DFT results

## inverse spinel Fe2NiO4 (#74)
vdW-DF-cx results
a: 5.790 angstrom
unit-cell parameter b: 5.887 angstrom
lattice constant c: 8.227 angstrom

## scheelite-type CaMoO4 (I41/a)
DFT (PBE) results
formation energy per atom: -2.55 eV atom⁻¹
measured: formation enthalpy -369.5 kcal/mol, or -2.671 eV/atom (298 K)

## GaPd (#198)
r2SCAN meta-GGA results
mean atomic volume: 14.8 Å³/atom
measured: volume 14.68 Å³/atom (295 K, diffraction)

## cubic Y2O3 (Ia-3)
PBE+D3 results
second-order elastic constant C33: 213 GPa
second-order elastic constant C44: 70.8 GPa
second-order elastic constant C66: 70.8 GPa
measured: C44 74.6 GPa (single crystal, 295 K, Brillouin spectroscopy)

## nantokite (ClCu)
vdW-DF2 results
mean atomic volume: 22.1 Å³/atom
measured: volume 19.90 Å³/atom (diffraction)

## orthorhombic α-CCuNS
RPBE results
calculated smallest direct gap: 2.33 eV
measured: CCuNS (rhombohedral beta-CCuNS, R3m): smallest direct gap 3.84 eV (film, UV-vis absorption)

## D022 Al3Ti
optB88-vdW results
mean atomic volume: 15.9 Å³/atom

## ClOTi (#59)
r²SCAN, Reuss's bound, as under hydrostatic pressure results
B0: 15 GPa
measured: bulk modulus 31 GPa (orthorhombic layered oxyhalide, ambient-pressure phase, 300 K, synchrotron x-ray powder diffraction)

## cubic CsSnCl3 (Pm-3m)
HSE06+D3 results
calculated VBM–CBM gap: 1.14 eV
measured: optical gap 2.83 eV (at room temperature, by diffuse reflectance, on a powder)

## B4Mn3 (#71)
DFT (PBE) results
mean atomic volume: 8.0 Å³/atom
measured: volume 8.24 Å³/atom (diffraction)

## Bi4Pb7Se13 (#12)
B3LYP results
remark: it relaxed far from the starting structure
calculated smallest direct gap: 1.61 eV
measured: band gap 0.23 eV (diffuse reflectance)

## monoclinic MoO2 (P21/c)
AM05 results
a: 5.532 angstrom
unit-cell parameter b: 4.856 angstrom
lattice constant c: 5.616 angstrom
angle between the a and c axes: 120.39 deg
measured: a = 5.618, b = 4.867, c = 5.637 Å (monoclinic, powder XRD, on the paper's own axes)

## O2Ru (#205)
r²SCANh results
calculated smallest direct gap: 1.13 eV

## double perovskite InNbO6Sr2 (#14)
r²SCAN0 results
optical dielectric constant: 3.90

## Magnéli phase O9V5 (#2)
SCAN results
formation energy per atom: -2.71 eV atom⁻¹
measured: formation enthalpy -3393 kJ/mol (powder, 298.15 K, combustion calorimetry)

## NaP2S6Yb (#2)
DFT (PBEsol) results
magnetic moment: 0.09 Bohr magnetons per atom

## CuInTe2 (#122)
DFT (PBEsol) results
a: 6.180 angstrom
lattice constant c: 12.391 angstrom
measured: a = 6.188, c = 12.406 Å (chalcopyrite)

## K2AgVS4 (Fddd), on the r2SCAN+rVV10 structure
HSE06 with spin-orbit coupling results
calculated smallest direct gap: 2.40 eV

## Ga2S4Sr (#70)
r²SCAN+rVV10 results
mean atomic volume: 23.2 Å³/atom

## B11 ZrAg (P4/nmm)
r²SCAN+D3 results
mean atomic volume: 19.6 Å³/atom
measured: volume 19.85 Å³/atom (diffraction)

## monoclinic O4WZn
PET-MAD, Reuss's bound at 300 K, on a structure that the potential relaxed and DFT didn't results
B0: 138 GPa
measured: bulk modulus 145 GPa (wolframite)

## Ca5(BO3)3F (Cm)
optB86b-vdW results
a: 8.124 angstrom
unit-cell parameter b: 16.063 angstrom
lattice constant c: 3.524 angstrom
angle between the a and c axes: 100.64 deg
measured: a = 8.129, b = 16.051, c = 3.539 Å (diffraction structure determination, on the paper's own axes)

## scheelite-type MoO4Sr (#88)
r2SCAN meta-GGA results
mean atomic volume: 14.6 Å³/atom
measured: volume 14.64 Å³/atom (298 K, diffraction)

## rock-salt INa
r²SCAN0 results
formation energy per atom: -1.55 eV atom⁻¹
measured: formation enthalpy -69 kcal/mol (rock salt)